Computed values

formula; space group; system; theory; remark; result; observed
Hg2Mg2SeSTe2; Pmm2; -; SCAN; -; computed energy gap 0.67 eV; -
TaNbP2; P3m1, #156; -; DFT (PBE); -; "ρ 7.127 g/cm^3; mean nearest-neighbour distance 2.418 Å; lattice constant a 3.425 Å; c 7.700 Å; ⟨dNN⟩ (P site, 4-fold coordination) 2.436 Å"; -
Zr3Hf3N8; Imm2, #44; -; HSE03; -; computed minimum direct band gap 1.722 eV; -
KScAg4O4; I-4m2; at 5 GPa; DFT (r2SCAN); doubtful; mh* (harmonic average over directions) 1.694 m₀; -
hexagonal YPdAl; P-62m, #189; -; WC; doubtful: it includes the strain energy of another functional's geometry; formation energy -0.90 eV atom⁻¹; -
WMoRu2Co4; Amm2; -; DFT (r2SCAN); doubtful: it includes the strain energy of another functional's geometry; formation energy 0.06 eV atom⁻¹; -
Ti2CSn MAX phase; -; -; DFT (PBEsol); -; V/N 14.5 Å^3/atom; -
PbSiGe2; P-4m2, #115; uniaxial strain ∥ [100]: -1.2%; DFT (PBEsol); doubtful; DOS within ~0.2 eV of EF 0.106 states/eV per atom; -
VSnS4; Cmmm, #65; at 1 gigapascals; DFT (PBEsol); -; V/N 19.9 Å^3/atom; -
VSeTe; P-6m2; -3.6% biaxial strain in the (0001) plane; rev-vdW-DF2; -; "lattice constant a 3.320 Å; c 13.49 Å; ρ 6.643 g/cm^3; mean nearest-neighbour distance 2.584 Å; minimum distance from Se to its nearest neighbors 2.491 Å; longest center-to-vertex distance in the Se coordination polyhedron 2.491 Å"; -
TaNbN2; P-6, #174; -; DFT (PBE); -; "ρ 10.88 g/cm^3; mean nearest-neighbour distance 2.096 Å; lattice constant a 5.232 Å; c 5.830 Å; mean first-shell distance at the Nb site 2.120 Å"; -
NiAuAg2In2; P3m1; -; rSCAN; doubtful: it includes the strain energy of another functional's geometry; formation energy -0.03 eV atom⁻¹; -
gallium nitride (GaN); -; +1% isotropic strain within the (0001) plane; DFT (PBEsol); -; computed energy gap 1.80 eV; unstrained GaN (wurtzite, P63mc): band gap = 3.39 eV (298 K)
BaFCl; F-43m, #216; at 2 gigapascals; DFT (PBE); -; computed energy gap 6.35 eV; -
Cu2Cd2N; P4/mmm; -; DFT-LDA; -; formation energy 0.30 eV atom⁻¹; -
gallium phosphide (GaP); Fmm2, #42; -; PBE0; -; computed energy gap 1.55 eV; GaP (zincblende, F-43m): band gap = 2.27 eV (300 K)
GeSi3O8; C2, #5; at 4 gigapascals; DFT (PBEsol); -; V/N 12.3 Å^3/atom; -
Tl2InGaF6; Fm-3m, #225; -; DFT (PBEsol); -; "lattice constant a 8.877 Å; ρ 6.715 g/cm^3; mean nearest-neighbour distance 2.232 Å"; -
L12 Pt3Zn; Pm-3m; -; PW91; doubtful; Fermi velocity averaged over the Fermi surface 3.791 10⁵ m/s; -
hafnium oxide (HfO2); P6_422, #181; at 1 gigapascals; WC; doubtful: the cell's symmetry or starting geometry may have kept it from a lower structure; computed minimum direct band gap 4.763 eV; HfO2 (monoclinic, P21/c) at ambient pressure: smallest direct gap = 5.61 eV (powder, 300 K, diffuse reflectance)
In6P3As2Sb; P-4m2, #115; -; HSE06+D3(BJ); -; computed minimum direct band gap 0.671 eV; -
In2YAlN4; P3m1, #156; +2.25% equibiaxial strain in (0001), other strain components zero; DFT (PBE); -; "mean nearest-neighbour distance 2.113 Å; minimum distance from In to its nearest neighbors 2.197 Å; longest center-to-vertex distance in the In coordination polyhedron 2.239 Å"; -
BaSrHfZrO6; P2/m, #10; at 2 gigapascals; SCAN; -; effective mass of electrons 0.53 m₀; -
SnSiO4; P-42_1m, #113; +1.5% equibiaxial strain in (001), other strain components zero; HSE06@PBE; -; computed minimum direct band gap 3.339 eV; -
Cs2Ge2Cl3Br3; Cm, #8; at 0.5 gigapascals; r2SCAN+D3(BJ); -; effective mass of electrons 0.14 m₀; -
Ga3Al3As5Sb; P3m1, #156; +1% isotropic strain within the (0001) plane; GFN1-xTB (tight binding); without LO-TO splitting; maximum zone-center phonon frequency (no LO-TO splitting) 346 cm^-1; -
LiCaGaAs2; P3m1; -3.6% biaxial strain in the (0001) plane; r2SCAN0; -; computed minimum direct band gap 1.580 eV; -
LaScNiO4; I4mm, #107; -; DFT (PBEsol); -; "lattice constant a 3.681 Å; c 12.01 Å; ρ 6.260 g/cm^3; mean nearest-neighbour distance 1.975 Å; minimum distance from Sc to its nearest neighbors 2.030 Å; longest center-to-vertex distance in the Sc coordination polyhedron 2.030 Å"; -
SrPtSb; P-6m2; +1.5% biaxial strain in the (0001) plane; DFT (PBEsol); without LO-TO splitting; maximum zone-center phonon frequency (no LO-TO splitting) 175 cm^-1; -
scandium phosphate (ScPO4); I-4, #82; +1.6% isotropic strain within the (001) plane; DFT (PBE); -; lattice strain perpendicular to the (001) planes -2.575 %; -
Pt2PdRuGe2Si2; Pm; -; DFT (PBEsol); -; DOS within ~0.2 eV of EF 0.297 states/eV per atom; -
MgZnO2; R-3m, #166; -; BLYP; -; computed energy gap 2.40 eV; Mg0.5Zn0.5O (alloy): band gap = 4.5 eV (film)